DFT results

| formula | symmetry | case | theory | remark | result | experiment |
|---|---|---|---|---|---|---|
| BaAl$_2$HfO$_6$ | P4/mmm | - | MACE-MPA-0 (machine-learned potential) | - | min. optical phonon freq. at Γ (imag. as negative) -181.1 cm⁻¹ | - |
| TaSi$_3$C$_4$ | P3m1 | - | GFN1-xTB (tight binding) | - | density of electronic states g(E) within roughly 0.4 eV on either side of the Fermi level 0.308 states/eV per atom | - |
| MgLa$_6$In | P4/mmm | - | PET-OMAD-S (machine-learned potential) | - | min. optical phonon freq. at Γ (imag. as negative) 16.98 cm⁻¹ | - |
| CrFe$_4$ | C2/m | uniaxially strained by +3.6% along [001], zero transverse strain | DFT-PBEsol | doubtful | ⟨d$_{NN}$⟩ 2.430 Å; shortest bond length from Cr to its first coordination sphere 2.432 Å; largest Cr–ligand distance in the first coordination shell 2.506 Å | - |
| MnFeCl$_4$ | - | sheet | PBEsol+U | - | IP 6.97 eV | - |
| TiNbSi$_2$ | Fm$\bar{3}$m | - | MACE-MPA-0 (machine-learned potential) | without LO-TO splitting | ω$_{max}$(Γ) 201 cm⁻¹ | - |
| Cu2AgAl2 | R-3m | - | PET-OMat-S (machine-learned potential) | - | C$_{44}$ 41.18 GPa; Poisson's ratio from the Hill-averaged bulk and shear moduli 0.347; speed of sound (longitudinal, polycrystalline) 4.940 km s⁻¹; transverse sound velocity v$_t$ of the polycrystalline aggregate 2.390 km s⁻¹; elastic-constant Debye temperature T$_D$ 327.6 K | - |
| NiAs-type SnCu | - | uniaxially strained by +1% along [0001], zero transverse strain | DFT-PBEsol | - | density of electronic states g(E) within roughly 0.2 eV on either side of the Fermi level 0.319 states/eV per atom; ⟨v$_F$⟩ 11.19 10⁵ m/s; strain energy E$_s$ 1.076 meV atom⁻¹; uniaxial stress (+ tensile, − compressive) 1.764 GPa | - |
| CoCuIn | P63/mmc | - | PW91 | - | magnetic moment per atom 0.36 μB per atom | - |
| TaNb$_3$C$_4$ | R$\bar{3}$m | - | MACE-MPA-0 (machine-learned potential) | - | Voigt–Reuss–Hill shear modulus 187.1 GPa; polycrystalline Young's modulus (Hill) 475.5 GPa; C$_{11}$ 583.7 GPa; C$_{12}$ 208.7 GPa; C$_{13}$ 244.9 GPa; C$_{33}$ 547.1 GPa | - |
| Si3GeO8 | C2 | - | DFT-PBEsol | - | V/N 14.8 Å³ per atom | - |
| SnGeF8 | C2/m | +2% uniaxial strain along [010] | MACE-MPA-0+D3(BJ) (machine-learned potential) | - | V/N 14.0 Å³ per atom | - |
| ZnGaPS | R3m | under biaxial strain of -1% in the (0001) plane | DFT-PBEsol | - | static ε$_r$ 10.8 | - |
| CdHgSSe | P3m1 | - | r²SCAN+D3(BJ) | doubtful: it includes the strain energy of another functional's geometry | ΔE$_f$ -0.49 eV per atom | - |
| Hf3NbFe8 | P3m1 | - | WC | - | density of electronic states g(E) within roughly 0.4 eV on either side of the Fermi level 1.077 states/eV per atom; spin polarisation near the Fermi level -7.78 %; highest spin moment of any atom 1.708 Bohr magnetons | - |
| cubic caesium cadmium chloride | Pm$\bar{3}$m | - | RPBE | doubtful | harmonic average of the effective mass of holes over crystal directions 1.835 m_0 | - |
| Pb2TiBeCa | No. 129 | - | DFT-PBEsol | - | magnetic moment per atom 0.26 μB per atom | - |
| rhombohedral BaTiO3 | R3m | +1% biaxial strain in the (0001) plane | revPBE | - | strain energy E$_s$ 1.832 meV atom⁻¹; average in-plane normal stress (+ tensile, − compressive) 2.280 GPa | - |
| GaAlSb$_2$ | C2/m | - | DFT (LDA) | - | density of electronic states g(E) within roughly 0.2 eV on either side of the Fermi level 0.330 states/eV per atom; ⟨v$_F$⟩ 10.19 10⁵ m/s | - |
| beta-MgCl2 | P-3m1 | +0.5% biaxial strain in the (0001) plane | PBEsol+D3(BJ) | - | calculated bandgap 5.50 eV | unstrained MgCl2 (R-3m): band gap = 9.2 eV |
| In5GaTe2Se4 | - | sheet | DFT-PBEsol | - | electron effective mass m* 0.17 m_0 | - |
| TiWO$_5$ | Amm2 | - | DFT-PBE | - | unit-cell edge length a 3.780 Å; unit-cell edge length b 3.814 Å; c-axis length 12.84 Å; volumetric mass density 5.591 g/cm^3; ⟨d$_{NN}$⟩ 1.890 Å; shortest bond length from O to its first coordination sphere 1.811 Å | - |
| B2 YIr | Pm-3m | - | rVV10 | - | compression modulus 128 GPa | - |
| NaTi$_2$CP | P4mm | - | WC | doubtful: it includes the strain energy of another functional's geometry | ΔE$_f$ -0.41 eV per atom | - |
| TiZrGe | Cmcm | under biaxial strain of +2.4% in the (001) plane | DFT-PBEsol | doubtful | D(E$_F$) 1.218 states/eV per atom | - |
| Tl$_5$Sb$_4$Bi | Cm | - | DFT-PBEsol | - | volumetric mass density 7.609 g/cm^3; ⟨d$_{NN}$⟩ 2.889 Å; unit-cell edge length a 8.259 Å; unit-cell edge length b 4.743 Å; c-axis length 19.32 Å; β (conventional cell) 97.91 degrees | - |
| Cd$_2$Zn$_8$S$_8$TeSe | Pm | uniaxial strain ε = -1.5% along [100] | Stillinger-Weber (force field) | - | strain energy E$_s$ 1.547 meV atom⁻¹; uniaxial stress (+ tensile, − compressive) -1.477 GPa | - |
| face-centered cubic palladium | - | - | SevenNet-l3i5 (machine-learned potential) | - | V/N 15.5 Å³ per atom | volume = 14.71 Å³/atom (diffraction) |
| R8 Si | R-3 | - | DFT (LDA) | - | V/N 17.4 Å³ per atom | Si (Fd-3m): volume = 20.02 Å³/atom (diffraction) |
| TaNb2N3 | Immm | - | DFT-PBE | - | density of electronic states g(E) within roughly 0.2 eV on either side of the Fermi level 0.460 states/eV per atom | - |
| Ca$_4$Mg$_7$Zn | Amm2 | under biaxial strain of -1% in the (001) plane | DFT-PBEsol | - | density of electronic states g(E) within roughly 0.4 eV on either side of the Fermi level 0.652 states/eV per atom; average in-plane normal stress (+ tensile, − compressive) -0.725 GPa | - |
| KHF$_2$ (potassium hydrogen difluoride) | I4/mcm | uniaxial strain ε = +0.75% along [100] | HSE06@PBE | - | calculated bandgap 9.82 eV | - |